MnZrSe3 in P-31m
functional: r2SCAN+rVV10
cell volume per atom: 22.9 Å³/atom

BeGa2Te2 in I41/amd
functional: r2SCAN+rVV10
cell volume per atom: 25.6 Å³/atom

Cu3FeSc2Rh2O9 in P-6m2, no. 187
functional: r2SCAN+U
theoretical direct band gap: 0.95 eV

LiMnOs3 in P2/c, no. 13
functional: DFT-r2SCAN
enthalpy of formation: 0.02 eV per atom

SrMo2O4 in P-1
functional: DFT-r2SCAN
enthalpy of formation: -2.32 eV per atom

Ba3Ir2O9 in R-3m, no. 166
functional: DFT-HSE06
theoretical band gap Eg: 1.97 eV

La2Tc3O9 in P-3c1, element: Tc
functional: PBEsol+U+V
mean linear-response U: 4.95 eV
average metal–ligand intersite Hubbard V from linear response: 1.15 eV
d-orbital contribution to the valence band maximum from PBEsol+U+V: 35 %

S in R-3, (01-12) surface
functional: r2SCAN+D4
surface energy γ: 0.13 J m-2

Fe3Ga5O12 in P-3m1, no. 164
functional: DFT-r2SCAN
elastic shear modulus: 75 GPa
Young's modulus: 201 GPa

VO (vanadium monoxide) in P2/c, no. 13
functional: r2SCAN+U
magnetization: 0.00 T
ferromagnetic stabilization energy relative to the lowest competing magnetic order: -485 meV per magnetic atom

Cr2SnGe in Pmc21
functional: DFT-r2SCAN
theoretical band gap Eg: 0.00 eV

AuS (gold monosulfide) in C2/m, no. 12, ISPIN = 1
functional: r2SCAN+rVV10
ρ: 8.82 g cm⁻³
E_coh per atom: 3.53 eV per atom

CrVO4-type TiPO4 in Cmcm
functional: r2SCAN+U
largest atomic magnetic moment: 0.70 Bohr magnetons
magnetization: 0.00 T
ferromagnetic stabilization energy relative to the lowest competing magnetic order: -20 meV per magnetic atom

CoPd3Se4 in P42/m, double counting: fixed, bands: pbesol, kelvin: 600
functional: PBEsol+DMFT at 600 K with a fixed double counting
spectral weight on magnetic ions normalised to the total at the poorer edge of the DMFT energy gap, assigned 0 if there is no gap or a broad band sets it: 0.00 %

Ba2WS5 in I4mm, no. 107
functional: DFT-r2SCAN
ρ: 4.64 g cm⁻³
energy relative to competing phases: 44 meV per atom
E_coh per atom: 4.88 eV per atom

MnInSi in P4/nmm, no. 129
functional: DFT-r2SCAN
ρ: 6.56 g cm⁻³
energy relative to competing phases: 174 meV per atom
E_coh per atom: 3.48 eV per atom
density of states at the Fermi level: 0.51 per eV per atom

NbMnAuSnSi in Cmc21, no. 36
functional: DFT-r2SCAN
cell volume per atom: 18.2 Å³/atom

Ba5P2F4 in P3m1, no. 156
functional: DFT-HSE06
theoretical band gap Eg: 1.69 eV

Ni3TlBiS2 in R-3m, no. 166
functional: derived from a Pourbaix diagram (r2SCAN, with tabulated energies of ions and oxides)
maximum Pourbaix decomposition energy per Ni atom at pH 14 from −0.2 to 0.2 V: 0.26 eV

TiCo2Zn in Fm-3m
functional: DFT-r2SCAN
ρ: 7.85 g cm⁻³
E_coh per atom: 4.17 eV per atom
density of states at the Fermi level: 0.454 per eV per atom

Li2RuTaO6 in Pc, bands: r2scan, kelvin: 600
functional: r2SCAN+DMFT on the frontier bands at 600 K
z component of the instantaneous local moment in frontier-band DMFT: 2.92 Bohr magnetons

Ni2GaAs in Pmn21, no. 31
functional: the RPA on the bulk modulus (on r2SCAN's orbitals)
bulk modulus K calculated within the RPA: 134 GPa

KBaRuF6 in I-4, no. 82
functional: DFT-r2SCAN
remark: the magnetic order is undecided
largest atomic magnetic moment: 0.62 Bohr magnetons
magnetization: 0.00 T
ferromagnetic stabilization energy relative to the lowest competing magnetic order: -1 meV per magnetic atom

GeV2S4 in P21/m, no. 11
functional: DFT-r2SCAN
ρ: 3.60 g cm⁻³
E_coh per atom: 4.39 eV per atom